DFT results

compound	symmetry	system	functional	result	experiment
trigonal ZnCd₃S₂Se₂	P3m1, no. 156	-	r²SCAN	a-axis lattice constant 4.146 Å; cell parameter along the c axis 13.76 Å; theoretical density 5.064 g cm⁻³; ⟨dNN⟩ 2.518 Å	-
C6Cl4S6Os2	C2/m	at 2 GPa	r2SCAN+rVV10	a-axis lattice constant 12.34 Å; length of lattice vector b 8.243 Å; cell parameter along the c axis 8.317 Å; theoretical density 3.130 g cm⁻³; ⟨dNN⟩ 1.769 Å; mean distance d_avg of the 3 nearest atoms from the Os site 1.866 Å	-
triclinic C₁₈H₁₆N₄O₂	P1̄, no. 2	-	r2SCAN+D3(BJ)	a-axis lattice constant 5.269 Å; cell parameter along the c axis 10.33 Å; theoretical density 1.493 g cm⁻³; ⟨dNN⟩ 1.155 Å; smallest first-neighbour distance of hydrogen 1.081 Å; distance from H to its farthest first-shell neighbor 1.093 Å	a = 5.416, b = 7.29, c = 10.426 Å (single crystal, 293 K, single-crystal X-ray diffraction, on the paper's own axes)
orthorhombic Al₂In₂NAs₃	Pmm2, no. 25	+2% uniaxial deformation along [001]	r²SCAN	a-axis lattice constant 3.974 Å; length of lattice vector b 7.859 Å; cell parameter along the c axis 5.581 Å; theoretical density 4.976 g cm⁻³; ⟨dNN⟩ 2.260 Å; smallest first-neighbour distance of aluminum 1.908 Å	-
beta-MoMgO₄	-	ε_biax = -0.75% in the (001) plane	HSE06	a-axis lattice constant 10.22 Å; length of lattice vector b 9.229 Å; cell parameter along the c axis 7.061 Å; theoretical density 3.839 g cm⁻³; ⟨dNN⟩ 1.798 Å; smallest first-neighbour distance of magnesium 2.028 Å	-
rhombohedral In₄Ga₃As₄Sb₃	R3m, no. 160	ε_biax = +2% in the (0001) plane	r²SCAN	a-axis lattice constant 4.417 Å; cell parameter along the c axis 73.42 Å; theoretical density 5.355 g cm⁻³; ⟨dNN⟩ 2.585 Å; smallest first-neighbour distance of indium 2.649 Å; distance from In to its farthest first-shell neighbor 2.841 Å	-
orthorhombic IrCoW₂	Pmma, no. 51	ε_biax = -1.5% in the (010) plane	r²SCAN	a-axis lattice constant 4.328 Å; length of lattice vector b 10.91 Å; cell parameter along the c axis 4.655 Å; theoretical density 18.71 g cm⁻³; ⟨dNN⟩ 2.634 Å; smallest first-neighbour distance of cobalt 2.610 Å	-
trigonal MgAs₂O₆	P3̄1m, no. 162	-	HSE06	a-axis lattice constant 4.765 Å; cell parameter along the c axis 4.551 Å; theoretical density 5.014 g cm⁻³; ⟨dNN⟩ 1.860 Å	-
Ru2TaVO8	Imm2	+1.2% biaxial strain in the (010) plane	r²SCAN	a-axis lattice constant 6.687 Å; length of lattice vector b 6.621 Å; cell parameter along the c axis 5.816 Å; theoretical density 7.249 g cm⁻³; ⟨dNN⟩ 1.932 Å; smallest first-neighbour distance of vanadium 1.837 Å	-
RbNdS2	R-3m	-	PBEsol	a-axis lattice constant 4.142 Å; cell parameter along the c axis 22.62 Å; theoretical density 4.355 g cm⁻³; ⟨dNN⟩ 2.935 Å; smallest first-neighbour distance of neodymium 2.808 Å; distance from Nd to its farthest first-shell neighbor 2.808 Å	a = 4.189, c = 22.89 Å (α-NaFeO2 type, X-ray diffraction)
tetragonal ZnRu₃Si₂	P4/mmm, no. 123	-	r²SCAN	a-axis lattice constant 2.917 Å; cell parameter along the c axis 8.978 Å; theoretical density 9.232 g cm⁻³; ⟨dNN⟩ 2.498 Å; smallest first-neighbour distance of zinc 2.649 Å; distance from Zn to its farthest first-shell neighbor 2.976 Å	-
rhombohedral Sn₃Ge₆Si₅	R3m, no. 160	-	r²SCAN	a-axis lattice constant 4.087 Å; cell parameter along the c axis 70.24 Å; theoretical density 4.571 g cm⁻³; ⟨dNN⟩ 2.456 Å	-
trigonal Sn₃TiSSe₇	P3m1, no. 156	under an applied pressure of 1 GPa	r2SCAN+D3(BJ)	a-axis lattice constant 3.727 Å; cell parameter along the c axis 24.00 Å; theoretical density 5.686 g cm⁻³; ⟨dNN⟩ 2.642 Å; smallest first-neighbour distance of tin 2.590 Å; distance from Sn to its farthest first-shell neighbor 2.682 Å	-
orthorhombic IrCoTi₂Ge₂	Pmc2₁, no. 26	-	r²SCAN	a-axis lattice constant 3.835 Å; length of lattice vector b 7.200 Å; cell parameter along the c axis 6.263 Å; theoretical density 9.450 g cm⁻³; ⟨dNN⟩ 2.466 Å	-
Hg7Se5Te2	R3m	+0.75% biaxial strain in the (0001) plane	r²SCAN	a-axis lattice constant 4.493 Å; cell parameter along the c axis 75.93 Å; theoretical density 7.710 g cm⁻³; ⟨dNN⟩ 2.705 Å; smallest first-neighbour distance of tellurium 2.804 Å; distance from Te to its farthest first-shell neighbor 2.846 Å	-
orthorhombic BiEu₂Sb₂	Immm, no. 71	under an applied pressure of 0.5 GPa	PBEsol	a-axis lattice constant 4.394 Å; length of lattice vector b 7.652 Å; cell parameter along the c axis 8.742 Å; theoretical density 8.547 g cm⁻³; ⟨dNN⟩ 3.173 Å; smallest first-neighbour distance of europium 3.282 Å	-
hexagonal Co₁₂Mo₂WTa	P6̄m2, no. 187	ε_biax = -1% in the (0001) plane	r²SCAN	a-axis lattice constant 5.024 Å; cell parameter along the c axis 8.248 Å; theoretical density 11.64 g cm⁻³; ⟨dNN⟩ 2.455 Å; smallest first-neighbour distance of tungsten 2.512 Å; distance from W to its farthest first-shell neighbor 2.528 Å	-
orthorhombic Ni₆CrW	Pmm2, no. 25	-	r²SCAN	a-axis lattice constant 4.125 Å; length of lattice vector b 4.994 Å; cell parameter along the c axis 4.382 Å; theoretical density 10.82 g cm⁻³; ⟨dNN⟩ 2.482 Å	-
monoclinic PtZrS₄	P2/m, no. 10	+0.5% uniaxial deformation along [001]	r2SCAN+D3(BJ)	a-axis lattice constant 5.767 Å; length of lattice vector b 3.614 Å; cell parameter along the c axis 5.956 Å; theoretical density 5.549 g cm⁻³; ⟨dNN⟩ 2.447 Å; smallest first-neighbour distance of platinum 2.417 Å	-
AsSb5	Cm	-0.8% biaxial strain in the (001) plane	r2SCAN+D3(BJ)	a-axis lattice constant 12.00 Å; length of lattice vector b 4.078 Å; cell parameter along the c axis 8.773 Å; theoretical density 6.021 g cm⁻³; ⟨dNN⟩ 2.769 Å; smallest first-neighbour distance of arsenic 2.669 Å	-
monoclinic PS₃F	Pc, no. 7	-	HSE06+D3	a-axis lattice constant 5.962 Å; length of lattice vector b 6.550 Å; cell parameter along the c axis 7.053 Å; theoretical density 2.022 g cm⁻³; ⟨dNN⟩ 1.817 Å; interaxial angle β in the conventional cell 119.4 degrees	-
Hf2CN	C2/m	at 3 GPa	r²SCAN	a-axis lattice constant 10.69 Å; length of lattice vector b 3.224 Å; cell parameter along the c axis 5.581 Å; theoretical density 13.43 g cm⁻³; ⟨dNN⟩ 2.263 Å; smallest first-neighbour distance of carbon 2.257 Å	-
Sb3Te4	R-3m	at 3 GPa	r2SCAN+D3(BJ)	a-axis lattice constant 4.373 Å; cell parameter along the c axis 37.90 Å; theoretical density 6.950 g cm⁻³; ⟨dNN⟩ 3.019 Å; smallest first-neighbour distance of tellurium 2.989 Å; distance from Te to its farthest first-shell neighbor 3.138 Å	-
CdGaSbSe	R3m	-	r²SCAN	a-axis lattice constant 4.329 Å; cell parameter along the c axis 21.35 Å; theoretical density 5.505 g cm⁻³; ⟨dNN⟩ 2.566 Å	-